Calculated properties

compound & space group & case & method & remark & result & experiment \\
\hline
Hf5CB4 & No. 166 & - & PBE & - & average DOS within approximately ±0.2 eV of the Fermi level 0.476 states/eV per atom & - \\
dinickel silicide & No. 225 & - & PBE & - & ΔEf -0.40 eV atom⁻¹ & Ni2Si (anti-PbCl2 type, low-temperature form, Pnma): formation enthalpy -132 kJ/mol (298 K) \\
WMo3Te8 & Pmm2 & -0.8% biaxial strain in the (010) plane & LDA & doubtful & me* 0.46 mₑ & - \\
Cs2ZrBr3I3 & No. 160 & - & TPSS & - & calculated minimum direct band gap 2.168 eV & - \\
Si2CGe & No. 31 & -1.5% biaxial strain in the (001) plane & PBE & - & average DOS within approximately ±0.2 eV of the Fermi level 0.126 states/eV per atom; average in-plane stress (σxx + σyy)/2 (tensile > 0) -3.156 GPa & - \\
MoReS2Te2 & No. 44 & +1% biaxial strain in the (001) plane & PBEsol & - & d_max from Mo to its first coordination shell 2.342 Å; lattice strain perpendicular to the (001) planes -1.308 % & - \\
Ba2HgFeS4 & No. 123 & +1% biaxial strain in the (110) plane, other dimensions held & PBE & doubtful: it includes the strain energy of another functional's geometry & elastic strain energy -10.05 meV/atom & - \\
NiWO4 & P2/c & +3% uniaxial strain along [100] & B3LYP & not the ground state & largest local spin magnetic moment μ_spin 1.691 μ_B & unstrained NiWO4 (P2/c): ordered moment 2.25 μB (single crystal, for Ni, single-crystal neutron diffraction) \\
Li2TaNbO6 & No. 146 & +1% uniaxial strain along [0001] & PBE & - & avg. transverse strain εT -0.258 % & - \\
YScAlN3 & P3m1 & +0.8% uniaxial strain along [1-100] & PBE & - & mh* (harmonic average over directions) 0.430 mₑ; elastic strain energy 0.518 meV/atom; uniaxial tensile stress (negative in compression) 1.918 GPa & - \\
wurtzite InP & P63mc & +1.6% uniaxial strain along [1-100], other dimensions held & GFN1-xTB (tight binding) & - & elastic strain energy 2.156 meV/atom; uniaxial tensile stress (negative in compression) 1.614 GPa & - \\
La2MnCoSi2 & P-4m2 & - & MACE-MPA-0 (machine-learned potential) & - & mean atomic volume 20.5 Å³ per atom & - \\
TiGe & F-43m & - & PET-MAD-S 1.6 (machine-learned potential) & - & mean atomic volume 24.5 Å³ per atom & - \\
ruthenium(IV) oxide & No. 205 & - & SCAN & - & average DOS within approximately ±0.4 eV of the Fermi level 0.520 states/eV per atom & - \\
Sr2PbSnO6 & No. 123 & - & PBEsol & doubtful & average DOS within approximately ±0.2 eV of the Fermi level 0.026 states/eV per atom & - \\
Sc6Ni7Al16 & No. 225 & - & PBE & - & mean atomic volume 15.3 Å³ per atom & - \\
CaMn4O8 & No. 166 & +0.5% biaxial strain in the (0001) plane & PBEsol & - & net magnetization 0.77 μ_B/atom & - \\
InGaN2 & No. 156 & - & GFN1-xTB (tight binding) & - & lowest zone-center optical phonon frequency (negative if imaginary) 51.91 1/cm & - \\
SnO2 & C2 & +2% biaxial strain in the (001) plane & PBEsol & doubtful & mh* (harmonic average over directions) 6.438 mₑ & - \\
wurtzite cadmium selenide & - & - & MACE-MPA-0 (machine-learned potential) & - & mean atomic volume 30.3 Å³ per atom & volume 28.05 Å³/atom (diffraction) \\
Sn3SiGe5C9 & No. 157 & +2% biaxial strain in the (0001) plane & HSE06@PBE & - & calculated VBM–CBM gap 2.08 eV & - \\
MoWS4 & No. 164 & - & PBE+D3(BJ) & - & mean atomic volume 17.3 Å³ per atom & - \\
PtSn3P2 & No. 1 & - & BLYP & - & average DOS within approximately ±0.4 eV of the Fermi level 0.178 states/eV per atom & - \\
Sn2WCrS8 & No. 25 & - & PBEsol & doubtful: the cells may differ in a second way, such as a distortion that only some of them made, so their differences needn't come from the stated change & density 5.191 g/cc; mean distance to the closest neighbouring atom 2.287 Å; a 3.135 Å; unit-cell parameter b 9.309 Å; unit-cell edge length c 7.997 Å; average distance from the Cr site to its 6 nearest neighbors 2.292 Å & - \\
ε-iron monosilicide & - & - & MACE-MPA-0 (machine-learned potential) & without LO-TO splitting & highest-frequency Γ mode without LO–TO splitting 383 1/cm & highest zone-centre phonon 454 cm⁻¹ (cubic B20, single crystal, 4 K, far-infrared reflectivity) \\
rutile (titania) & - & -1.5% biaxial strain in the (100) plane & r2SCAN & - & lowest zone-center optical phonon frequency (negative if imaginary) 102.8 1/cm & - \\
BST50 & No. 8 & +3% shear strain between [100] and [010] & optB86b-vdW & doubtful & mh* (harmonic average over directions) 1.238 mₑ & - \\
rutile magnesium fluoride & No. 136 & -1% biaxial strain in the (001) plane & PBEsol & - & calculated VBM–CBM gap 6.98 eV & unstrained MgF2 (P42/mnm): band gap 12.2 eV \\
HfZrS4 & - & sheet, +3% biaxial strain in its plane & r2SCAN & - & electron affinity 5.06 eV & - \\
In2Ga3P5 & No. 160 & - & MACE-MPA-0 (machine-learned potential) & - & second-order elastic constant C44 31.27 GPa; Poisson's ratio νH in the Hill approximation 0.291; Vickers hardness (empirical model) 5.324 GPa; polycrystalline longitudinal sound velocity 5.304 km/s; S-wave velocity of the polycrystalline material 2.882 km/s; Debye temperature (elastic) 335.5 K & - \\
Sb2PClI2 & No. 26 & - & LDA & - & mean atomic volume 28.9 Å³ per atom & - \\
SnCdS2 & No. 187 & - & vdW-DF2 & - & mean atomic volume 33.8 Å³ per atom & - \\